Simulation summary

Calculations on Ta3W2Pt5 (P4/mmm, #123) ((001) in-plane biaxial strain of -0.75%) with DFT (PBE) yield a volume per atom of 16 Å^3/atom.
With SevenNet-l3i5 (machine-learned potential), we obtain for Ta2NbWMo2 (Cmm2, #35) ((100) in-plane biaxial strain of +0.5%) a volume per atom of 17 Å^3/atom.
With SevenNet-l3i5 (machine-learned potential), we obtain for TaCoIr (Imma, #74) a volume per atom of 14 Å^3/atom.
Calculations on cubic spinel germanium nitride (ε_[110] = +2%, uniaxial) with PET-OMAD-S (machine-learned potential) yield a volume per atom of 10 Å^3/atom.
Calculations on Hf2N2Se (P-3m1) with TPSS yield a volume per atom of 15 Å^3/atom.
Calculations on TaNb3N4 (Pm, #6) with DFT (PBE) yield a volume per atom of 13 Å^3/atom.
With PET-OMAD-S (machine-learned potential), we obtain for B20 CoGe (P213) a volume per atom of 12 Å^3/atom.
Calculations on Si2GeSn (R3m, #160) (ε_[11-20] = -0.5%, uniaxial) with DFT (PBEsol) yield a volume per atom of 24 Å^3/atom.
With WC, we obtain for Cd2SSe (Cm, #8) a volume per atom of 27 Å^3/atom.
Calculations on Y2AlBN4 (Cm) (at 5 GPa) with DFT (r2SCAN) yield a volume per atom of 13 Å^3/atom.
Calculations on Lu2ScAlO6 (I4/m) (at 4 GPa) with DFT (PBEsol) yield a volume per atom of 11 Å^3/atom.
Calculations on Ba2HfZrSe6 (P-3m1, #164) with DFT (PBE) yield a volume per atom of 29 Å^3/atom.
With PBE+D3(BJ), we obtain for ReSSe (P-3m1, #164) ((0001) in-plane biaxial strain of +3%) a volume per atom of 18 Å^3/atom.
Calculations on W2AuAl5 (P4/mmm, #123) (at p = 5 GPa) with PET-OMAD-S (machine-learned potential) yield a volume per atom of 15 Å^3/atom.
Calculations on W2CoPt (Pmm2) with PET-MAD-S 1.6 (machine-learned potential) yield a volume per atom of 14 Å^3/atom.
With DFT (r2SCAN), we obtain for cubic tungsten trioxide a volume per atom of 14 Å^3/atom. In experiments on WO3 (P21/c), the volume is 13.24 Å³/atom (diffraction).
Calculations on Al6N5P (P-6m2, #187) with PBE+D3(BJ) yield a volume per atom of 16 Å^3/atom.
Calculations on Pr2Mn9B2C4 (P6/mmm, #191) with DFT (PBE) yield a volume per atom of 12 Å^3/atom.
Calculations on Sn2GeSi (P-4m2) with TPSS yield a volume per atom of 29 Å^3/atom.
With DFT (PBEsol), we obtain for TaW3C2 (P63/mmc) (-2.25% biaxial strain in the (10-10) plane) a volume per atom of 12 Å^3/atom.
Calculations on Pd4Ge2Si3 (Amm2) with DFT (PBE) yield a volume per atom of 16 Å^3/atom.
Calculations on SiGe9 (Imm2, #44) with DFT (r2SCAN) yield a volume per atom of 23 Å^3/atom.
With optB88-vdW, we obtain for TiNbS3Se (P3m1) a volume per atom of 20 Å^3/atom.
Calculations on perovskite mercury titanate (R-3c, #167) (ε_[1-100] = -1%, uniaxial) with DFT (PBEsol) yield a volume per atom of 11 Å^3/atom.